DFT results

compound	space group	case	theory	remark	result	observed
germanium	R-3m	-	HSEsol	doubtful	theoretical bandgap 0.00 eV	-
D1a MoNi4	-	-	vdW-DF2	-	V/N 12.6 Å3/atom	volume = 11.66 Å³/atom (diffraction)
HfNb2N	P4/nmm	under biaxial strain of +2% in the (001) plane	DFT-HSE06	-	theoretical bandgap 0.00 eV	-
Ta2W2Mo	I4mm	+1% uniaxial strain along [100]	DFT-PBEsol	without LO-TO splitting	highest optical phonon frequency at Γ 246 cm⁻¹	-
Pt2AsP3	P2_1	-	PET-OMAD-S (machine-learned potential)	-	shear modulus (VRH average) 95.07 GPa; modulus of elasticity (Hill average) 239.3 GPa; ω_max(Γ) of the simulation cell 458.1 cm⁻¹; Poisson's ratio ν_H in the Hill approximation 0.259; longitudinal acoustic velocity (polycrystalline average) 5.500 km/s; polycrystalline transverse sound velocity 3.139 km/s	-
RbMoSO6	P312	-	DFT-HSE06	doubtful: it includes the strain energy of another functional's geometry	ΔH_f -1.41 eV per atom	-
Ca6Se3TeS2	C2/m	-	DFT-r2SCAN	-	ρ_calc 3.541 g/cm3; mean nearest-neighbor separation 2.906 Å; unit-cell edge length a 7.278 Å; unit-cell edge length b 12.60 Å; c lattice constant 7.265 Å; interaxial angle β in the conventional cell 109.6 degrees	-
MoSiSb	P4/nmm	-	DFT-r2SCAN	-	near-Fermi-level density of states (DOS, window half-width ≈ 0.2 eV) 0.609 states/eV per atom; orientationally averaged unscreened plasma frequency 3.640 eV; ħω_p,ab 4.015 eV; Drude ħω_p (c-axis component) 2.741 eV; ρ × λ (directional average) 14.96 10⁻¹⁶ Ω m²; ρλ figure of merit for basal-plane transport 12.46 10⁻¹⁶ Ω m²	-
SrCuGa	P63/mmc	-	r2SCAN+D3(BJ)-ATM	-	V/N 23.4 Å3/atom	-
In3BN3P	P3m1	under biaxial strain of +2% in the (11-20) plane	DFT-r2SCAN	doubtful: the smearing may have much effect on the result; without LO-TO splitting	highest optical phonon frequency at Γ 868 cm⁻¹	-
Mo6AgNi	Pm-3	-	rev-vdW-DF2	doubtful	near-Fermi-level density of states (DOS, window half-width ≈ 0.2 eV) 0.958 states/eV per atom	-
K2HfTeO6	Fm-3m	+2.4% axial strain in the [001] direction	DFT-r2SCAN	-	ρ_calc 6.109 g/cm3; mean nearest-neighbor separation 2.125 Å; shortest O nearest-neighbour distance 1.924 Å; d_max from O to its first coordination shell 2.140 Å; average transverse strain -0.347 %	-